Computed values

GGA-PBEsol predicts that Cs2RbFeF6 (I4/m) (spins alternating (110) planes) has a highest spin moment of any atom of 3.911 μB and a ΔE relative to the FM-initialized calculation of 0.00 meV per Fe atom.
GGA-PBEsol predicts that Na2UF6 (P321) has a volume per atom of 13 A^3/atom. When Na2UF6 (P3) is measured, the volume is 13.01 Å³/atom (diffraction).
r²SCAN predicts that a sheet of InGaSSe (-0.75% equibiaxial in-plane strain) has an avg. NN distance r_NN of 2.424 angstrom, a thickness excluding van der Waals radii of 3.166 angstrom, a shortest Ga–X distance (X in the first shell) of 2.353 angstrom and a longest Ga–X distance (X = first-shell neighbor) of 2.597 angstrom.
HSE predicts that orthorhombic Sr6ZnGa (Cmmm, orthorhombic) has an electronic DOS in a window of about ±0.2 eV centered on the Fermi energy of 0.516 states/eV per atom.
HISS gives monoclinic C20H8Cl4N2 (P21/c, monoclinic) (P = 2 GPa) a calculated smallest direct gap of 0.931 eV.
rev-vdW-DF2 gives rhombohedral La4MgIn3 (R-3m, rhombohedral) an electronic DOS in a window of about ±0.2 eV centered on the Fermi energy of 0.862 states/eV per atom.
optB88-vdW predicts that L12 TaIr3 has a volume per atom of 15 A^3/atom. Experiment gives TaIr3 (Pm-3m) a volume of 14.67 Å³/atom (diffraction).
r²SCAN gives tetragonal NdAgIn3 (I4mm, tetragonal) a net magnetization of 0.7 μ_B/atom.
GW (G0W0@r2SCAN) gives monoclinic Zn4S2SeTe (Pm, monoclinic) (biaxial ε_∥ = -0.8%, (001) plane) a calculated smallest direct gap of 1.892 eV.
GAM predicts that NiRhF6 (P-31c) has an electronic DOS in a window of about ±0.4 eV centered on the Fermi energy of 0.652 states/eV per atom, a spin polarization ratio near the Fermi energy of -73.58 % and a highest spin moment of any atom of 1.723 μB.
rVV10 gives triclinic C10H15N3O8 (P1, triclinic) (remark: doubtful) an electron band mass of 4.36 m₀.
HSE predicts that Mn2Al3Ga3 (C222) (-1.2% biaxial strain in the (001) plane) has an electronic DOS in a window of about ±0.2 eV centered on the Fermi energy of 0.362 states/eV per atom, a spin polarization ratio near the Fermi energy of -20.23 % and a highest spin moment of any atom of 4.040 μB.
r2SCAN0 gives orthorhombic CdBe4S2Se3 (Imm2, orthorhombic) a calculated energy band gap of 4.1 eV.
GGA-PBEsol predicts that CuZr (Pm-3m) (remark: without LO-TO splitting) has a highest Γ-point phonon frequency of 159 1/cm.
GGA-PBEsol predicts that rhombohedral Mg4Pd3Au (R-3m, rhombohedral) has a bulk modulus B of 102 GPa.
r2SCAN+D3(BJ) gives triclinic Cd2Hg2Te3S (P1, triclinic) (-2% uniaxial strain parallel to [001]) a calculated energy band gap of 0.3 eV.